DFT results

Calculations on URu2Zn (space group P4/mmm) with r2SCAN meta-GGA yield a Js of 0.057 T and a spin polarization ratio at the Fermi level of 53 %.
Calculations on tetragonal CrCo2Ir (space group P4/mmm) with r2SCAN meta-GGA yield a Js of 0.18 T and a spin polarization ratio at the Fermi level of -77 %.
Calculations on tetragonal Sc5ZrRu4 (space group P4/mmm) with r2SCAN meta-GGA yield a Js of 0.048 T and a spin polarization ratio at the Fermi level of -8 %.
With r2SCAN+rVV10, we obtain for Eu2SI2 (space group R-3m) a Js of 0.94 T.
With r2SCAN meta-GGA, we obtain for rhombohedral Am6TeO12 (space group R-3) a Js of 1.48 T.
With r2SCAN+rVV10, we obtain for orthorhombic LiPuZrSe4 (space group Imma) a Js of 0.31 T and a spin polarization ratio at the Fermi level of 88 %.
Calculations on ordered spinel Li2NiMn3O8 with r2SCAN+U yield a Js of 0.60 T. Experiment gives it a saturation moment per atom of 0.4571 μB (cation-ordered cubic spinel, powder, 2 K, VSM magnetization isotherm).
Calculations on orthorhombic K2Cu2VTe4 (space group C222) with r2SCAN+rVV10 yield a Js of 0.046 T and a spin polarization ratio at the Fermi level of 100 %.
Calculations on tetragonal MnCo3Pt12 (space group P4/mmm) with r2SCAN meta-GGA yield a Js of 0.70 T and a spin polarization ratio at the Fermi level of 1 %.
Calculations on orthorhombic YFe5Ga7 (space group Imm2) with r2SCAN meta-GGA yield a Js of 0.71 T and a spin polarization ratio at the Fermi level of -29 %.
Calculations on Na2V(CO3)(PO4) (space group P21) with r2SCAN+U yield a Js of 0.16 T.
Calculations on Ba2EuNpO6 (space group P21/c) with r2SCAN meta-GGA yield a Js of 0.55 T and a spin polarization ratio at the Fermi level of 100 %.